With GGA-PBEsol, we obtain for Pb substituting for Bi in NdBi2O4Br (P4/mmm) (1 in 8) a unit cell dimension a of 3.910 Å, a unit-cell edge length c of 9.134 Å, a mean distance between the dopant and its 4 nearest neighbours of 2.405 Å and a ΔV/V (per-atom volumes) of 0.091 %.

Calculations on a (110)-oriented slab of InAs (ca. 9 Å thick) with GGA-PBEsol yield a unit cell dimension a of 4.305 Å, a length of lattice vector b of 6.088 Å, a ⟨dNN⟩ of 2.620 Å and a height difference Δz between the highest and lowest atoms of 7.029 Å.

Calculations on SbPO₄ (P2₁/m) with r²SCAN+D3(BJ) yield a unit cell dimension a of 4.725 Å, a length of lattice vector b of 6.743 Å, a unit-cell edge length c of 5.058 Å, a density of 4.484 g cm⁻³, a ⟨dNN⟩ of 1.610 Å and a ∠(a, c) of the conventional cell of 95.06 °. In experiments on it, a = 5.103, b = 6.772, c = 4.744 Å (monoclinic layered, 300 K, powder XRD, on the paper's own axes) and the density is 4.45 g/cm³ (X-ray density).

Calculations on PdCoO₂ delafossite with GGA-PBE yield a unit cell dimension a of 2.862 Å, a unit-cell edge length c of 17.84 Å, a density of 7.765 g cm⁻³, a ⟨dNN⟩ of 1.937 Å and a minimum nearest-neighbour distance of 1.911 Å. In experiments on it, a = 2.83, c = 17.743 Å (delafossite).